compound  space group  system  theory  remark  result  measured
LiRhBi  Pnma  (100) surface, another cut  r2SCAN+rVV10  perhaps lowered by a distortion  specific surface energy 0.68 J/m^2  -
surface of Si(O)–CH2–Si dimers terminated by H on Si(O) and F on Si  -  -  VASP (PBE, initial state)  -  Si(2p) core-electron binding energy shift at the right atom 0.65 eV  -
PtLa3Ge2  Pnma, #62  -  DFT-r2SCAN  -  ΔE_f -1.05 eV/atom  -
SiC: 4H-SiC with 2 C and 1 O added, and 1 Si removed, structure 2cdd54  -  -  DFT-r2SCAN  -  energy relative to the starting structure -5.42 eV  -
PdSc3O  Pm-3m, #221  -  DFT-r2SCAN  -  volume per atom 16.4 Å³ per atom  -
In2ZnTe2O10  P-42_1m, #113  -  HSE06+D3  -  magnetization M 0.00 Bohr magnetons per atom  -
PbLa3  Pm-3m, #221  -  DFT-PBE  -  density ρ 7.85 g/cm3; E_hull (compound itself excluded from the hull) -13 meV atom⁻¹; cohesive energy E_c 4.30 eV/atom; N(E_F) 1.48 per eV per atom  -
CdTe–ZnTe alloy (10% ZnTe) doped with Li to 10^20.6 cm⁻³, grown at 1000 °C, anion share 1 and a hydrogen partial pressure of 10^0 bar, with a post-growth anneal at 600 °C  -  -  VASP (PBEsol)  -  log10 hole carrier concentration (cm-3) 20.08; acceptor ionization energy 0.0493 eV; log10 of the compensating charge density in cm⁻³ 19.84; log10 of the solid solubility limit in atoms/cm³ 21.39; chemical potential excess over saturation -0.136 eV  -
tetragonal barium cyanamide  -  -  DFT-HSE06  -  calculated energy gap 3.83 eV  -
Si: silicon with 1 F and 1 Sn added, and 3 Si removed, in charge state −1, structure 44154a  -  -  Ours   (PBEsol)  -  energy relative to the starting structure -1.41 eV  -
Zn6MgGe4TeO18  P3, #143  -  DFT-PBEsol  -  volume per atom 10.2 Å³ per atom  -
PdRe  P-6m2, #187  -  r2SCAN+rVV10  -  ΔE_f 0.14 eV/atom  -
Ir3Au/Ru(0001) (ε = −1%, T = 100 °C, p = 10000 Pa)  -  -  VASP (RPBE)  counted from water less hydrogen  ΔE(O*) 1.05 eV  -
PoOI2  P2_1/m, #11  -  r2SCAN+rVV10  -  ΔE_f -0.57 eV/atom  -
Ni4GaGe3  R3  -  DFT-r2SCAN  -  volume per atom 12.5 Å³ per atom  -
SnCdSm  P6_3/mmc, #194  -  DFT-r2SCAN  -  volume per atom 26.4 Å³ per atom  -
1e15 cm⁻³ doped Ga4As3P of thickness 0.65 µm  -  -  PBE bands matched to HSE06, with golden-rule ionisation and PBE phonon scattering in an energy-diffusion equation  -  field for a hole ionization rate of 10⁴ cm⁻¹ 0.363 MV/cm  -
kotoite-type cadmium orthoborate  -  -  DFT-r2SCAN  -  volume per atom 11.8 Å³ per atom  volume 11.70 Å³/atom (290 K, diffraction)
ScLaSb  P4/nmm, #129  -  r2SCAN+rVV10  -  magnetization M 0.03 Bohr magnetons per atom  -
crystal of BP with beryllium doping of 10^19.2 per cm³, thermally annealed at 925 °C following 1100 °C growth at anion share 1 under hydrogen at 10^−2 bar  -  -  VASP (PBEsol with hybrid band edges)  -  log10 hole carrier concentration (cm-3) 19.10; acceptor ionization energy 0.0792 eV; log10 of the solid solubility limit in atoms/cm³ 18.29; chemical potential excess over saturation 0.494 eV  -
ZnCuAgCl4  Cmcm, #63  -  DFT-HSE06  -  calculated energy gap 2.96 eV  -
B2 TiOs  Pm-3m  (110) surface  DFT-r2SCAN  -  molecular N2 adsorption energy (DFT, r2SCAN) -1.51 eV  -
lithium indium oxide  R-3m, #166  -  DFT-r2SCAN  -  volume per atom 10.9 Å³ per atom  -
mercury(II) molybdate  C2/c, #15  -  DFT-HSE06  -  calculated energy gap 3.52 eV  -